r2SCAN+rVV10 predicts that the (100) surface plane of cubic lanthanum arsenide (La4As3) in I-43d, #220 has a surface energy of 1.1 J/m2.

r2SCAN+rVV10 gives La3Au3Sb4 in I-43d a volume of 26 Å³/atom.

r2SCAN gives MgAg7 in Fm-3m a shear modulus of 16 GPa and a Young's modulus of 47 GPa.

r2SCAN+U predicts that LaCrO3 in R-3c has a formation energy of -3.2 eV/atom. Measurements on LaCrO3 (Pnma) find a formation enthalpy of -1536 kJ/mol (298.15 K, from solid-state cell emf measured at 875-1175 K).

r2SCAN+U, with independent particles gives TiNbO2 in R-3m a film's extinction coefficient k at 365 nm of 2.21 and a film's refractive index n at 365 nm of 1.78.

r2SCAN predicts that NiSi3P4 in I-42m has a lattice thermal conductivity along a at 300 K by the Boltzmann equation in r2SCAN of 48.62 W/(m K), a lattice thermal conductivity along b at 300 K by the Boltzmann equation in r2SCAN of 48.62 W/(m K), a lattice thermal conductivity along c at 300 K by the Boltzmann equation in r2SCAN of 41.94 W/(m K), a free path beyond which half of the heat is carried at 300 K by the Boltzmann equation in r2SCAN of 228.2 nm, a mean lattice thermal conductivity with one isotope of each element at 300 K by the Boltzmann equation in r2SCAN of 48.30 W/(m K) and a share of the heat-carrying phonons' scattering that is by four-phonon collisions at 300 K by the Boltzmann equation in r2SCAN of 5.0 %. In the lab, it shows a thermal conductivity of 10 W/(m K) (polycrystal, 300 K, PPMS thermal transport option).

r2SCAN+D4 predicts that rhombohedral bismuth sulfide (Bi3S4) in R-3m, #166 has a magnetic moment of 0.0 μB/atom.

HSE06 gives cubic hafnium oxide in Fm-3m, #225 a calculated band gap of 5.4 eV. In the lab, HfO2 (amorphous) shows a band gap of 5.7 eV (electron energy loss spectroscopy).

r2SCAN predicts that rhombohedral ZnBeSiO4 in R-3, #148 has a magnetic moment of 0.0 μB/atom.

HSE06 gives orthorhombic ordered BeGe0.5Si0.5N2 in Pmn21, #31 a calculated least direct gap of 5.88 eV, a calculated band gap with spin-orbit coupling of 5.88 eV, a density of 4.18 g/cm³ and an energy above competing phases of 0 meV/atom.

r2SCAN gives the (310) surface plane of cubic calcium magnesium oxide (Ca3MgO) in Pm-3m, #221 a surface energy of 0.7 J/m2.

the Bethe-Salpeter equation (on r2SCAN's bands) gives Rb6PtGe2O2S6 in P21/c a binding energy of the lowest singlet exciton by the Bethe-Salpeter equation of 1.458 eV, a height of the lowest singlet exciton above the lowest triplet of 393.6 meV, a best-polarised oscillator strength of the first bright exciton of 0.4 per nm³, a total oscillator strength of the first bright exciton of 0.14 per nm³, a separation of the lowest singlet from the first that isn't dark of 1105 meV and a height of the first bright exciton above the lowest singlet of 1438 meV.

r2SCAN+U gives triclinic niobium vanadium oxide (Nb2V4O9) in P-1, #2 a bulk modulus of 181 GPa.

r2SCAN gives the (10-11) surface of KGa5N5H in P3m1 (remark: may be polar) a surface energy of 1.7 J/m2.

r2SCAN+rVV10 gives rhombohedral Cs2PbSbF in R3m, #160 a density of 5.69 g/cm³, an energy above competing phases of 38 meV/atom and a cohesive energy of 3.06 eV/atom.

PBEsol predicts that hexagonal intermetallic SrCu2Al(10-13) in P63/mmc, #194 has a surface energy of 1.1 J/m2.

HSE06 gives tetragonal silver(II) oxide in P42/mmc, #131 a density of 7.04 g/cm³ and an energy above competing phases of 236 meV/atom. In experiments on AgO (P21/c), the density is 7.483 g/cm³ (298 K).

HSEsol predicts that triclinic neodymium zirconium oxide (Nd2Zr3O9) in P-1, #2 has a static dielectric constant of 27.

r2SCAN gives hexagonal RbBaTiTaO6 in P63/mmc, #194 a formation energy of -3.1 eV/atom.

PBE0 gives orthorhombic KNbB2O6 in Pmn21, #31 a volume of 14 Å³/atom.

r2SCAN gives Li2AuTaTe4 in C2/m a largest atomic moment of 0.79 μB, a magnetisation of 0.00 T and a size of the spin polarisation at Fermi level of 0.00 %.

the Boltzmann equation for a metal (r2SCAN, scaled by Ziman's formula, with PBEsol's spin-orbit correction) gives tetragonal scandium zirconium antimonide (ScZrSb2) in P4/mmm, #123 (spin-orbit: if heavy) a phonon-limited resistivity at 77 K by Ziman's formula in r2SCAN, with any correction for spin-orbit coupling of 6.06 μΩ cm.

HSE06 predicts that monoclinic ordered Ba0.5Sr0.5B6O4N4 in C2, #5 has a magnetic moment of 0.0 μB/atom.

r2SCAN+rVV10 predicts that MnAlSi in P4/nmm has a volume of 12 Å³/atom.

r2SCAN predicts that rock salt thorium mononitride has a formation energy of -1.7 eV/atom. Experimentally, it has a formation enthalpy of -90.6 kcal/mol (298 K, derived using literature Th3N4 formation enthalpy and assumed heat capacity change, N2 equilibrium pressure).

MPB, on r2SCAN with the gap of HSE06 predicts that LuAP (LuAP) has a shortest wavelength at which a waveguide's dispersion is anomalous of 488 nm.

r2SCAN gives D023 MgAg3 in I4/mmm a formation energy of -0.1 eV/atom.

r2SCAN gives cubic magnesium nickel germanide (MgNi2Ge) in Fm-3m, #225 a density of 7.15 g/cm³, an energy above competing phases of 113 meV/atom, a cohesive energy of 3.96 eV/atom and a states at Fermi level of 0.51 per eV per atom.

r2SCAN+rVV10 gives α-cadmium diphosphide a volume of 23 Å³/atom. In experiments on it, the volume is 23.07 Å³/atom (diffraction).

r2SCAN gives TaCuSi in Pnma a density of 10.96 g/cm³, an energy above competing phases of 15 meV/atom, a cohesive energy of 5.93 eV/atom and a states at Fermi level of 0.09 per eV per atom.

r2SCAN+rVV10 predicts that triclinic Sn8Te3S12Cl8 in P1, #1 (no spin) has a density of 3.74 g/cm³ and a cohesive energy of 3.32 eV/atom.

r2SCAN+rVV10 predicts that tetragonal tin sulfide (Sn4S5) in I4/m, #87 has a plasma frequency along a of 3.16 eV, a plasma frequency along b of 3.16 eV, a plasma frequency along c of 3.97 eV and a highest plasma frequency of any direction of 3.97 eV.